{"formula": "URhGa5", "sg": "P4/mmm, no. 123", "xc": "PBEsol", "computed band gap [eV]": 0.00}
{"formula": "CaTi2O4", "sg": "Cmcm, no. 63", "case": "(001) plane strained biaxially by +1%, remaining dimensions unchanged", "xc": "r2SCAN", "density of states within about 0.4 eV of the Fermi level [states/eV per atom]": 0.437, "energy relative to the unstrained cell [meV/atom]": 2.739, "mean in-plane stress, positive in tension [GPa]": 4.321}
{"formula": "Sn3Si3N8", "sg": "C2, no. 5", "case": "+1.5% [001] uniaxial strain", "xc": "r2SCAN", "volume [Å³/atom]": 12.1}
{"formula": "wurtzite AlN", "xc": "PBEsol", "mean electron effective mass [m_e]": 0.30}
{"formula": "V10Fe", "sg": "C2/m, no. 12", "xc": "HSE06", "formation energy [eV/atom]": 0.02}
{"formula": "rock-salt ZnTe", "sg": "Fm-3m, no. 225", "xc": "PBEsol", "volume [Å³/atom]": 22.5, "experimental value": "ZnTe (F-43m): volume 28.22 Å³/atom (diffraction)"}
{"formula": "Nd2Ru2Al", "sg": "Immm, no. 71", "case": "pressurized to 5 GPa", "xc": "PBEsol+DMFT", "largest lasting moment of a d shell in the paramagnet [μB]": 0.047, "largest instantaneous moment of a d shell [μB]": 1.460, "mass enhancement of the quasiparticles": 1.087}
{"formula": "AlSe", "sg": "P63mc, no. 186", "case": "lattice fixed to that of GaSe", "xc": "r2SCAN+D3(BJ)", "mean distance to the nearest neighbour [Å]": 2.444, "mean distance from the Al site to its 4 nearest neighbours [Å]": 2.474}
{"formula": "Na2LiCu3Ge6", "sg": "R32", "xc": "r2SCAN", "density of states within about 0.4 eV of the Fermi level [states/eV per atom]": 0.241}
{"formula": "AsCl3", "sg": "R-3, no. 148", "xc": "LDA", "volume [Å³/atom]": 24.6}
{"formula": "ScCrO4", "sg": "I41/amd, no. 141", "case": "magnetic ordering: ferromagnetic", "xc": "r2SCAN", "computed band gap [eV]": 0.00}
{"formula": "β-Sn", "xc": "MS0", "density of states within about 0.2 eV of the Fermi level [states/eV per atom]": 0.450, "mean Fermi velocity [10⁵ m/s]": 13.32, "energy relative to the diamond structure [meV/atom]": 12.04}